{"compound": "trigonal Mo2S3Se", "space_group": "P3m1", "system": "uniaxially strained by +3% along [1-100], zero transverse strain", "method": "rSCAN", "calculated bandgap energy [eV]": 0.6, "experiment": "Mo2S3Se (alloy, P63/mmc): optical gap = 1.79 eV (1 layer, photoluminescence)"}
{"compound": "rhombohedral Al3GaO6", "space_group": "R3", "system": "ε_biax = +2.4% in the (0001) plane, all other strains zero", "method": "HSE06@PBE", "calculated bandgap energy [eV]": 5.6, "experiment": "Al3GaO6 (alloy, R-3c): band gap = 7.88 eV (film, XPS energy-loss onset)"}